DFT results

rhombohedral GeSi₄C₅ in R3m ((0001) plane strained biaxially by +3%) was studied in GFN1-xTB (tight binding), where its electron effective mass equals 0.50 m_e. cubic Laves phase Pt₂La was studied in r²SCAN, where its volume equals 19.9 Å³/atom. In experiments on it, the volume is 19.43 Å³/atom (diffraction). rocksalt thallous bromide ([001] axis strained uniaxially by +1.2%) was studied in DFT-LDA, where its calculated band gap equals 1.79 eV. As measured, unstrained TlBr (Pm-3m) has a band gap of 2.7 eV. Within MACE-MPA-0 (machine-learned potential), trigonal HfZrMoN₃ in P3m1 (remark: without LO-TO splitting) is found to have a highest zone-center phonon of 572 cm-1. Within r²SCAN, monoclinic YScAlN₃ in Pm is found to have a volume of 11.6 Å³/atom. Within r²SCAN, monoclinic TaNbMo₄P₆ in Cm (-4.5% biaxial strain parallel to (100), zero out-of-plane strain) is found to have a mean distance to the nearest neighbour of 2.385 Å, a shortest distance from Mo to its first shell of neighbours of 2.364 Å and a longest distance from Mo to its first shell of neighbours of 2.407 Å. MnFeCo3Ni3 in P4mm (+2% uniaxial strain along [110]) was studied in GGA-PBEsol, where its volume equals 10.7 Å³/atom. fcc gold was studied in GGA-PBE, where its bulk modulus equals 147 GPa. When it is measured, the bulk modulus is 167 GPa (fcc, 298 K). rhombohedral IrCo₃GeSi₃ in R3 was studied in GGA-PBEsol, where its bulk modulus equals 234 GPa. Sr2MgMoO6 in I4/m (-1.2% uniaxial strain along [100]) was studied in PET-OMat-S (machine-learned potential), where its lowest optical phonon at the zone centre (negative if imaginary) equals 39.95 cm⁻¹. rhombohedral ScAlN₂ in R3̄m was studied in GGA-PBEsol, where its formation energy equals -1.88 eV/atom. Within GGA-PBE, tetragonal TiRuIrAl in P4mm ([001] axis strained uniaxially by +1.5%) is found to have an energy relative to the unstrained cell of 3.240 meV/atom and a uniaxial stress, positive in tension of 4.962 GPa. Within GGA-PBEsol, ScTaO4 in Pnc2 (-1.6% uniaxial strain along [001]) is found to have a lowest optical phonon at the zone centre (negative if imaginary) of 131.3 cm⁻¹. hexagonal GdFe₅ in P6/mmm was studied in SevenNet-l3i5 (machine-learned potential), where its volume equals 14.6 Å³/atom. In the lab, it shows a volume of 14.36 Å³/atom (diffraction). Within GW (G₀W₀@PBE), monoclinic Ti₂SiO₆ in C2 ([001] axis strained uniaxially by -3%) is found to have a calculated smallest direct gap of 6.329 eV. Within GW (G₀W₀@LDA), cubic cesium tin tribromide in Pm3̄m is found to have a calculated smallest direct gap of 1.050 eV.